First-principles data

With PBEsol, we obtain for substitutional antimony on the germanium site (site 1 of 2) in GeSi$_6$ (P1) (substituted fraction x = 1/4) (remark: doubtful) a lattice parameter a of 3.901 Å and a c of 11.62 Å.

Calculations on a neutral C interstitial in TaMoN2 (P-3m1) (36-atom cell) with PBE yield a density of states within about 0.4 eV of the Fermi energy of 0.364 states/eV per atom.

With MACE-MPA-0+D3(BJ) (machine-learned potential), we obtain for a neutral zinc-site vacancy in MgZnO$_2$ (P3m1) (biaxially strained by -1% in the (0001) plane, supercell of 36 atoms, pure-element chemical potentials) a formation enthalpy of 4.41 eV.

With LAK, we obtain for an isolated sheet of Ti$_2$STe$_3$ a work function of 4.76 eV.

With vdW-DF-cx, we obtain for the (110) surface of β-Y2Si2O7 (C2/m) (10.8 Å film) an electron affinity (EA) of 1.87 eV.

With WC, we obtain for the Fe$_2$PtPd(1 1 0) surface (Pmmm) (8.7-Å-thick slab) (remark: doubtful: it includes the strain energy of another functional's geometry) a surface energy of 2.20 J m-2.

Calculations on the (100) surface of ZrO2 (P42/nmc) (5.4 Å film) with r²SCAN yield an ionisation energy of 4.94 eV.

Calculations on the beta-trisilicon tetranitride(0001) surface (P6$_3$/m) (7.3-Å-thick slab) with LDA yield a calculated bandgap of 1.90 eV. Experiment gives bulk Si3N4 (amorphous) a band gap of 5.0 eV (approximate value).

With PBE+D3, we obtain for a neutral O vacancy in alpha-Ga2O3 (R-3c) (40-atom cell, Ga-rich) (remark: doubtful: it includes the strain energy of another functional's geometry) a formation enthalpy of 1.47 eV.

Calculations on the Al$_5$P$_2$As$_2$Sb(0 1 0) surface (Imm2) (6.0-Å-thick slab) with HSE06 yield a calculated bandgap of 0.39 eV.

Calculations on the Li$_2$GaAlO$_4$(0 1 0) surface (C2/m) (7.2-Å-thick slab) with HSE06@PBE yield a calculated bandgap of 4.22 eV.

With PBEsol, we obtain for the In$_2$GaAl$_2$As$_5$(11-20) surface (R3m) (6.2-Å-thick slab) a surface energy of 0.68 J m-2.

Calculations on substitutional mercury on the gallium site (next to 1 Ga and 3 Se) in InGa$_3$Se$_3$S (P3m1) (8.33% Hg-doped) with PBE+D3(BJ) yield a calculated maximum gap around the Fermi energy of 0.547 eV and a calculated energy gap between occupied and unoccupied states of 0.000 eV.

With HSE06@PBE, we obtain for substitutional molybdenum on the tantalum site (site 1 of 3) in Ta$_3$NbN$_4$O$_4$ (Cm) (substituted fraction x = 1/12) a calculated energy gap between occupied and unoccupied states of 1.529 eV, a total spin magnetic moment of the cell of 1 μ_B and a maximum spin magnetic moment on a single atom of 0.722 μ_B.

Calculations on CsRb$_3$Pt$_2$Cl$_{12}$ (P-4m2) with PBE yield a B$_0$ of 10 GPa.

With r²SCAN, we obtain for the hcp copper(0001) surface (P6$_3$/mmc) (10.3-Å-thick slab) a density of states within about 0.2 eV of the Fermi energy of 0.334 states/eV per atom.

Calculations on a neutral hydrogen interstitial in 2H graphite (carbon) (supercell of 36 atoms) with LDA (remark: doubtful: the moment doesn't fit the electron count, so bands are partly filled on this k-mesh) yield a total spin magnetic moment of the cell of 0.567 μ_B and a maximum spin magnetic moment on a single atom of 0.036 μ_B.

With revPBE, we obtain for a neutral Al interstitial in In2GaAlO4 (P-3m1) (32-atom cell, from the pure elements) (remark: doubtful: it includes the strain energy of another functional's geometry) a formation enthalpy of 2.37 eV.

Calculations on substitutional indium on the silicon site in Mg$_2$GeSiO$_6$ (R3) (substituted fraction x = 1/4) with LDA (remark: doubtful: it includes the strain energy of another functional's geometry) yield a substitutional energy of 6.77 eV.

With PBE, we obtain for SnSi$_5$C$_6$ (C2) a calculated maximum gap around the Fermi energy of 1.408 eV and a calculated energy gap between occupied and unoccupied states of 1.408 eV.

With PBEsol, we obtain for substitutional bismuth on the tellurium site in Cd$_2$SeTe (Pmn2$_1$) (12.5% Bi-doped) (remark: doubtful: the moment doesn't fit the electron count, so bands are partly filled on this k-mesh) a total spin magnetic moment of the cell of 0.630 μ_B and a maximum spin magnetic moment on a single atom of 0.142 μ_B.

Calculations on the (10-11) surface of Ni3S2 (R32) (4.1 Å film) with r²SCAN yield a density of states within about 0.2 eV of the Fermi energy of 0.690 states/eV per atom.

Calculations on the Hg$_6$SeTe$_5$(0 1 0) surface (Cm) (20.5-Å-thick slab) with LDA yield a calculated bandgap of 0.00 eV.

With WC, we obtain for titanium(IV) oxide (P3$_1$21) a calculated bandgap of 3.41 eV. Measurements on TiO2 (I41/amd) find an optical gap of 3.2 eV (the edge, not the first allowed direct transition, at room temperature, by optical absorption).